Simulation summary

Crystal  Symmetry  System  expt.  Method  Remark  Result
Mg₂CdAs₂  P3̄m1  (0001) face  -  DFT (r2SCAN)  -  IP 4.46 eV
Ca₂HfO₄  Pbam  -  -  DFT (r2SCAN)  -  heat of formation -3.55 eV atom⁻¹
SrLa₂Cu₂O₆  I4/mmm  -  -  DFT (r2SCAN)  -  maximum atomic magnetic moment μ_max 0.49 μ_B; spontaneous magnetization 0.00 T; lowest energy among non-FM spin configurations, referenced to FM -72 meV per magnetic atom
La₇Mn₇TaO₂₄  R3  -  -  hybrid DFT (HSE06)  -  ρ_calc 6.70 g/cm³; energy above the convex hull of competing phases 48 meV per atom
Ag9Au17Bi  Imm2  dilute Bi solute  -  DFT (r2SCAN)  -  dissolution energy of the dopant 0.74 eV; E_sol(dopant) at the solubility limit 0.74 eV; ΔV per solute atom 11.5 Å³; binding energy of the impurity-vacancy pair 0.28 eV
La2MnTiO6  P21/c  -  -  r2SCAN+U  -  net magnetic moment μ 0.00 Bohr magnetons per atom
alpha-AlF₃  R3̄c  -  volume 10.90 Å³/atom (diffraction)  DFT (r2SCAN)  -  V/N 10.7 A^3/atom
Ti₂CdN  R3̄m  -  -  DFT (r2SCAN)  the magnetic order is undecided  maximum atomic magnetic moment μ_max 0.19 μ_B; spontaneous magnetization 0.06 T; magnitude of the spin polarization at the Fermi level 20 %; lowest energy among non-FM spin configurations, referenced to FM 2 meV per magnetic atom